| Compound | Symmetry | Case | Functional | Result | expt. |
|---|---|---|---|---|---|
| ScTeI | - | Bi_Te defect in a sheet, 1-in-12 replacement | HSE06 | calculated largest energy gap near the Fermi level 1.020 eV; calculated energy of the lowest unoccupied state relative to the highest occupied state 0.000 eV | - |
| Fr2HCl | R-3m | - | DSH | calculated largest energy gap near the Fermi level 5.575 eV; calculated energy of the lowest unoccupied state relative to the highest occupied state 5.575 eV | - |
| fergusonite yttrium tantalate | C2/c | - | optB88-vdW | calculated largest energy gap near the Fermi level 4.152 eV; calculated energy of the lowest unoccupied state relative to the highest occupied state 4.152 eV | optical gap = 5.0 eV (single crystal, absorption edge from Tauc plots of polarized transmittance) |
| Mg2CdZn2O5 | I-4m2 | Sb substituting for Cd, 1 in 5 | HSE06 | calculated largest energy gap near the Fermi level 2.018 eV; calculated energy of the lowest unoccupied state relative to the highest occupied state 0.000 eV | - |
| InGa3TeSe3 | P3m1 | I_Te defect, 1-in-4 replacement | vdW-DF3-opt1 | calculated largest energy gap near the Fermi level 0.251 eV; calculated energy of the lowest unoccupied state relative to the highest occupied state 0.000 eV | - |
| Sr3Sc4O9 | R3 | - | PBEsol | calculated largest energy gap near the Fermi level 3.643 eV; calculated energy of the lowest unoccupied state relative to the highest occupied state 3.643 eV | - |
| zinc-blende cadmium(II) sulfide | F-43m | Si_S defect, 1-in-16 replacement | DD-PBE0 | calculated largest energy gap near the Fermi level 0.557 eV; calculated energy of the lowest unoccupied state relative to the highest occupied state 0.000 eV; cell spin magnetic moment 2 μB; maximum local spin moment 0.376 μB | undoped CdS (sphalerite, F-43m): band gap = 2.42 eV (298 K) |
| ordered AlP0.25As0.75 | I-42m | - | PBEsol | calculated largest energy gap near the Fermi level 1.246 eV; calculated energy of the lowest unoccupied state relative to the highest occupied state 1.246 eV | - |